Crystal  Space group  System  Theory  Remark  Result  experiment
AlOs3YSi  P6_3/mmc, hexagonal  -  PW91  -  mean density of states in a window of roughly ±0.4 eV centred on EF 0.939 states/eV per atom  -
Al6CoNi3  P3m1, trigonal  at the lattice parameters of Ru3CoAl6  AM05  -  calculated band-gap energy 0.00 eV  -
Ta2YLaO8  P2, monoclinic  -  HSE06@PBE  -  calculated direct gap Eg,dir 6.079 eV  -
SnCd7S4Se4  Cmmm, orthorhombic  -  GGA-PBEsol  -  mean density of states in a window of roughly ±0.4 eV centred on EF 0.107 states/eV per atom  -
Cu2FeSnSe4 (CFTSe)  I-42m, tetragonal  -  r²SCAN  -  highest spin magnetic moment among all atomic sites 3.278 Bohr magnetons  -
MgCdZn2Se4  Pm  -  HSE06@PBE  -  calculated direct gap Eg,dir 2.075 eV  -
ferroelectric lithium niobate  -  -  GGA-PBE  without LO-TO splitting  top zone-centre optical mode 858 cm-1  LiNbO3 (R-3): highest zone-centre phonon 738 cm⁻¹ (powder, Raman scattering)
Ga2AlN3  I-4m2  -  GGA-PBEsol  -  cell length a 3.155 Å; cell length c 13.34 Å; ρ_calc 5.215 g/cm^3; mean nearest-neighbour distance 1.921 Å; min. N–1NN distance 1.898 Å; largest N–ligand distance in the first coordination shell 1.949 Å  -